DFT results

| compound | space group | case | functional | remark | result | experiment |
|---|---|---|---|---|---|---|
| tetragonal Cs2Ag2SeTe | #99 | constrained to the Cs2Na2SeTe lattice | HSE06 | - | theoretical band gap 1.62 eV | - |
| tetragonal Cs2VOF5 | #107 | - | PBEsol | - | atomic volume 19.8 Å3/atom | - |
| tetragonal PbHg3S4 | #121 | - | TASK | - | orientationally averaged effective hole mass (harmonic average) 1.345 m_0 | - |
| tetragonal AuBS2 | #122 | - | r²SCAN+D3(BJ) | - | effective mass of electrons 0.24 m_0 | - |
| Rb3AuCl2 | Immm | - | TPSS | doubtful: it includes the strain energy of another functional's geometry | E_f -1.35 eV per atom | - |
| In3Ga3P5Bi | Cm | - | r²SCAN+SOC | doubtful: it includes the strain energy of another functional's geometry | E_f -0.30 eV per atom | - |
| tetragonal CsKSe | #131 | - | PET-OMat-S (machine-learned potential) | - | E_f -1.06 eV per atom | - |
| vacancy-ordered double perovskite cesium hexabromotellurate | #225 | constrained to the Cs2TeCl6 lattice | HSE06 | - | average distance from each atom to its closest neighbor 2.932 angstrom; mean first-shell distance ⟨R⟩ for the Br site 2.685 angstrom | - |
| orthorhombic BaSc2S2Se2 | #66 | - | AM05 | - | effective mass of electrons 1.22 m_0 | - |
| TiHf3SSe7 | P3m1 | - | rVV10 | - | elastic constant C44 11.19 GPa; Poisson's ratio (Voigt–Reuss–Hill average) 0.239 | - |
| V4GeSn3 | P-43m | - | HSE06 | not the ground state | atomic volume 30.2 Å3/atom | - |
| orthorhombic K2AuSb | #63 | - | PET-OMAD-S (machine-learned potential) | - | Hill-averaged shear modulus GH 8.03 GPa; VRH Young's modulus 20.86 GPa; Poisson's ratio (Voigt–Reuss–Hill average) 0.299; longitudinal wave speed cL in a polycrystal 2.355 km/s; polycrystalline shear wave velocity 1.261 km/s; Debye temperature derived from elastic moduli 131.2 K | - |
| hexagonal WNb2C2Si | #194 | - | r2SCAN | - | E_f -0.31 eV per atom | - |
| tetragonal AuNi2Zn | #119 | - | r2SCAN | - | atomic volume 12.8 Å3/atom | - |
| cubic LuRu3B | #221 | - | rev-vdW-DF2 | - | atomic volume 14.3 Å3/atom | - |
| LiYSe2 | R3m | - | HSE06 | - | theoretical minimum vertical band gap 3.274 eV; orientationally averaged effective hole mass (harmonic average) 0.473 m_0 | - |
| rhombohedral dititanium nitride | #166 | - | HISS | - | electronic DOS in a window of about ±0.2 eV centered on the Fermi energy 0.572 states/eV per atom; average electron speed at the Fermi level 4.334 10⁵ m/s | - |
| monoclinic BeCd2STe2 | #8 | - | PBEsol | - | E_f -0.46 eV per atom | - |
| cubic ScRhNiLi | #216 | - | r2SCAN | - | electronic DOS in a window of about ±0.2 eV centered on the Fermi energy 0.338 states/eV per atom; average electron speed at the Fermi level 6.876 10⁵ m/s | - |
| monoclinic NaLiCoSnO4 | #10 | - | MACE-MPA-0 (machine-learned potential) | doubtful: the cell and its end members may not have kept one structure | ΔH_mix relative to Na2CoSnO4 (P2/m) and Li2CoSnO4 (P2/m) 33.24 meV per atom | - |
| CoS | P4/nmm | - | HSE06+D3(BJ) | doubtful: it relaxed to a cell whose proportions differ from the given one's by over 8% | atomic volume 14.8 Å3/atom | CoS (P63/mmc): volume 12.66 Å³/atom (diffraction) |
| monoclinic Mg2BeO3 | #9 | - | MACE-MPA-0 (machine-learned potential) | - | Hill-averaged shear modulus GH 64.83 GPa; VRH Young's modulus 167.7 GPa; Poisson's ratio (Voigt–Reuss–Hill average) 0.294; longitudinal wave speed cL in a polycrystal 8.841 km/s; polycrystalline shear wave velocity 4.779 km/s; Debye temperature derived from elastic moduli 729.9 K | - |
| trigonal Ta3C2 | #164 | - | r²SCAN+SOC | - | electronic DOS in a window of about ±0.2 eV centered on the Fermi energy 0.480 states/eV per atom | - |
| orthorhombic Sr2OIBr | #46 | under biaxial strain of +1.5% in the (100) plane, other dimensions fixed | r²SCAN+SOC | - | energy relative to the unstrained structure 2.064 meV per atom; direction-averaged in-plane stress σip (positive for tension) 0.687 GPa | - |
| hexagonal HfAuAl | #187 | - | SCAN | doubtful: it includes the strain energy of another functional's geometry | E_f -0.77 eV per atom | - |
| LiAgGa2Se4 | I-4 | - | r²SCAN+SOC | - | theoretical minimum vertical band gap 1.718 eV | Li0.5Ag0.5GaSe2 (alloy, I-42d): band gap 2.2 eV |
| tetragonal SrLi2PtPb | #107 | - | PBEsol | - | E_f -0.43 eV per atom | - |
| tetragonal K2Na2Cd4BiAs3 | #107 | - | PET-OMat-S (machine-learned potential) | - | E_f -0.32 eV per atom | - |
| trigonal YScInN3 | #156 | biaxial ε∥ = -0.75%, (10-10) plane | r2SCAN | - | theoretical minimum vertical band gap 2.379 eV | - |
| tetragonal titanium(II) selenide | #123 | - | PBEsol | - | theoretical band gap 0.00 eV | - |
| tetragonal Ni2CuIn | #139 | - | LDA | - | E_f -0.12 eV per atom | - |
| rhombohedral manganese(II) metasilicate | #148 | - | vdW-DF2 | - | E_f -2.27 eV per atom | MnSiO3 (P-1): formation enthalpy -302.5 kcal/mol (298 K) |